First-principles data

| formula | symmetry | system | functional | average volume per atom [Å³ per atom] | observed |
|---|---|---|---|---|---|
| LaCu2Sn2 | No. 129 | - | r²SCAN | 21.5 | volume = 20.94 Å³/atom (diffraction) |
| ZrGe3Si2N8 | No. 5 | - | PBEsol | 11.2 | - |
| B3 aluminum antimonide | - | - | PET-MAD-S 1.6+D3(BJ) (machine-learned potential) | 29.1 | volume = 28.86 Å³/atom (diffraction) |
| WMoSe4 | No. 187 | ε_biax = -0.75% in the (0001) plane | PET-OMat-S+D3(BJ) (machine-learned potential) | 19.7 | - |
| In3GaYN5 | No. 160 | - | PET-OMat-S (machine-learned potential) | 15.7 | - |
| Pb3HfTi2O9 | No. 65 | - | LDA | 12.4 | - |
| wurtzite indium(III) antimonide | - | ε_[1-100] = +0.8%, uniaxial | PBE | 36.2 | unstrained InSb (F-43m): volume = 34.12 Å³/atom (diffraction) |
| zinc-blende HgSe | F-43m | at 1 GPa | r²SCAN | 29.1 | HgSe (F-43m) at ambient pressure: volume = 28.07 Å³/atom (diffraction) |
| NbTa5IrPt | No. 25 | - | PBE | 17.3 | - |
| Mg2Ni3O8 | P63mc | - | PBEsol | 9.7 | - |
| FeCoPdNi | No. 47 | ε_[010] = -3%, uniaxial | EAM (force field) | 12.3 | - |
| Hf2N2O | No. 15 | - | MACE-MPA-0 (machine-learned potential) | 12.6 | - |
| Sc4InN5 | C2/m | +1% uniaxial strain along [100] | PBE | 11.9 | - |
| V2SiGe3 | Amm2 | - | PET-OMat-S (machine-learned potential) | 14.4 | - |
| TiNbMo2 | Fm-3m | - | optB88-vdW | 16.3 | - |
| TiTaNb2N4 | No. 156 | ε_biax = +1.5% in the (0001) plane | PBEsol | 10.4 | - |
| Sn4PbGe3 | No. 6 | - | GFN1-xTB (tight binding) | 30.4 | - |
| HfSiS | No. 129 | - | PET-MAD-S 1.6 (machine-learned potential) | 16.6 | volume = 16.52 Å³/atom (diffraction) |
| TiNbC2 | No. 123 | - | PBE | 10.8 | - |
| Pd2RuNiGe2 | No. 187 | under an applied pressure of 2.5 GPa | PET-OMat-S (machine-learned potential) | 14.0 | - |
| Ba2TaIrO6 | No. 123 | ε_biax = +4.5% in the (001) plane | r²SCAN | 14.6 | - |
| Cs2Sn4Cl5Br5 | No. 8 | ε_[100] = -1.2%, uniaxial | PBE | 35.7 | - |
| TaNbP2 | No. 5 | - | PBE | 16.0 | - |
| Zr3Ga2 | No. 127 | ε_biax = +1.5% in the (001) plane | PBEsol | 19.5 | unstrained Zr3Ga2 (P4/mbm): volume = 19.94 Å³/atom (diffraction) |
| MgCd4Se2Te3 | I-4m2 | - | LDA | 30.7 | - |
| zinc-blende cadmium(II) sulfide | - | - | PBEsol | 24.9 | volume = 24.81 Å³/atom (diffraction) |
| Ta3TiC4 | Cmmm | - | MS2 | 10.8 | - |
| CsSbNb2O7 | No. 123 | - | MACE-MPA-0 (machine-learned potential) | 16.2 | - |
| 1T-hafnium diselenide | - | under an applied pressure of 3 GPa | r²SCAN+rVV10 | 23.4 | - |
| Si3Ge2Sn | No. 44 | ε_biax = -0.5% in the (001) plane | PET-OMat-S (machine-learned potential) | 23.7 | - |
| In4GaSbAs4 | No. 119 | - | PBEsol | 28.3 | - |
| Cd3SSe2 | No. 119 | - | PBEsol | 27.0 | - |